Calculations on Bi2SnSe4 [R-3m, #166] with the study of doping limits (r2SCAN+rVV10, against HSE06's band edges) yield an n-type doping limit below the CBM of 0.10 eV, a p-type doping limit relative to the valence band maximum of 0.37 eV and a max(n-type doping limit below CBM, p-type doping limit above VBM) of 0.37 eV.
With r2SCAN, we obtain for RhSbAs(010) surface [P2_1/c, #14] an E_surf of 1.1 J/m^2.
Calculations on MgSb2O6 [P-31m, #162] with r2SCAN+rVV10 yield an atomic volume of 12 Å³ per atom. Experimentally, MgSb2O6 (P42/mnm) has a volume of 10.97 Å³/atom (diffraction).
With r2SCAN+rVV10, we obtain for BiTaO4(010) surface [P-1, #2] an E_surf of 0.8 J/m^2.